First-principles data

Mg₂N₃Nb (C2/c, No. 15); r2SCAN; V/N: 10.3 A^3/atom
O₃PbSi (Pna2₁, No. 33); PBE; V/N: 16.9 A^3/atom; vs measured: O3PbSi (P2/c): volume 14.79 Å³/atom (diffraction)
Be₂CaGeSi (I4mm, No. 107); PBE; V/N: 15.6 A^3/atom
Nb₃RuSe₆ (P6₃22, No. 182); LDA; V/N: 18.5 A^3/atom